Simulation summary

compound & space group & system & method & computed bandgap energy [eV] & observed \\
\hline
tetragonal SiC & #115 & biaxially strained by +0.5% in the (001) plane & HSE06 & 0.00 & unstrained SiC (hexagonal, P63mc): band gap = 2.86 eV (single crystal) \\
triclinic HfZrS2Se2 & #1 & - & N12 & 0.65 & - \\
tetragonal LaY2Co2B2O3 & #139 & - & PBEsol+DMFT & 0.00 & - \\
TaZnAl2 & I4/mmm & - & GGA-PBEsol & 0.00 & - \\
triclinic C4H8N2O2Se & #2 & - & r2SCAN+D3(BJ) & 2.58 & - \\
PuS & Pm-3m & - & mBEEF & 0.00 & PuS (Fm-3m): band gap = 0.24 eV \\
orthorhombic KAu2PSe4 & #23 & - & HSE06 & 2.13 & - \\
cubic Ta-Ru-In compound TaRu2In & #225 & under +6.75% shear between [110] and [001] & HSE06 & 0.00 & - \\
monoclinic Li3PSSe3 & #8 & - & LDA+U & 1.96 & - \\
cubic Ti-Nb-Zn compound TiNbZn4 & #216 & - & GGA-PBEsol & 0.00 & - \\
orthorhombic lutetium niobium oxide (Lu3NbO7) & #62 & - & mBEEF & 3.26 & Lu3NbO7 (alloy, Fm-3m): band gap = 3.8 eV (absorption edge in optical transmission) \\
orthorhombic Mg-Zn compound Mg5Zn & #38 & - & LDA & 0.00 & - \\
monoclinic magnesium cadmium telluride (MgCd2Te3) & #5 & under +4.5% shear between [100] and [010] & LDA & 0.49 & - \\
KSrCO3F & P-6m2 & -3% biaxial strain in the (0001) plane & GW (G0W0 from PBE) & 6.84 & unstrained KSrCO3F (P-6m2): optical gap = 6.36 eV (single crystal, UV transmission cut-off wavelength) \\
Sc2O3 & C2/m & - & HSEsol & 5.47 & Sc2O3 (bixbyite, Ia-3): band gap = 6.3 eV \\
tetragonal Zr-Pt-Ag compound ZrPt6Ag & #123 & ε_biax = +2.4% in the (001) plane, all other strains zero & GGA-PBEsol & 0.00 & - \\